Calculated properties

Formula	Symmetry	Method	Result	observed
cubic Pt2La2O7	Fd-3m, #227	GW (G0W0@r²SCAN)	calculated direct band gap 2.76 eV; quasiparticle renormalization factor Z at the VBM 0.74; quasiparticle residue at the bottom of the conduction band 0.76; calculated SOC-corrected band gap 2.30 eV; calculated lowest direct energy gap with spin–orbit effects 2.46 eV	-
Ca3Cu3Ge	C2/m	r2SCAN	width of the photon-energy range with hyperbolic dispersion 0.00 eV; mean interband ε″ (800–2500 nm) 33	-
orthorhombic C4H4CuN4O6	Pmna, #53	r²SCAN+rVV10	mean-field estimate of the ordering temperature 9.7 K; Curie–Weiss temperature -9.6 K; magnon band width 5.2 meV; highest magnon speed 4.7 km/s	-
monoclinic Cu2PdSr2	C2/c, #15	r2SCAN	plasma frequency ωp 3.11 eV; rms electron group velocity at EF 4.21 ×10⁵ m/s; ρ0 × λ 23.4 ×10⁻¹⁶ Ω m²; minimum plasma energy ħω_p 2.63 eV; max. plasma freq. 3.70 eV; resistivity–mean free path product along the best axis 17.8 ×10⁻¹⁶ Ω m²	-
monoclinic CuLaTe2	P21/c, #14	r²SCAN+rVV10 shifted to the HSE06 gap	calculated optical absorption onset relative to Eg 0.77 eV; energy at which direct absorption first reaches 10 per micrometre 1.75 eV; direct optical absorption coefficient α at λ = 589 nm 17 per μm; photovoltaic efficiency limit of a 0.5 μm film from direct optical transitions 7.9 %	-
monoclinic RhTl3O3	P21/m, #11	r²SCAN+rVV10	ratio of absorption cross-section to particle volume for a small sphere suspended in water at wavelengths of 400 to 700 nm 8.6 μm²/μm³; ratio of absorption cross-section to particle volume for a small sphere suspended in water at wavelengths of 700 to 1350 nm 3.8 μm²/μm³	-
orthorhombic NaScSe2O6	Pnma, #62	HSE06	calculated bandgap 5.37 eV	optical gap 5.5 eV (298 K, UV-vis diffuse reflectance)
orthorhombic ZrNa2Cs2Te4	C222, #21	r²SCAN+rVV10	number of 5p electrons per cesium atom in filled states 6.0; Cs 5p-band center vs. VBM (occupied states) -8.59 eV; number of 4d electrons per zirconium atom in filled states 2.9; number of 5s electrons per tellurium atom in filled states 1.8; Te 5s-band center vs. VBM (occupied states) -9.93 eV; number of 5p electrons per tellurium atom in filled states 4.9	-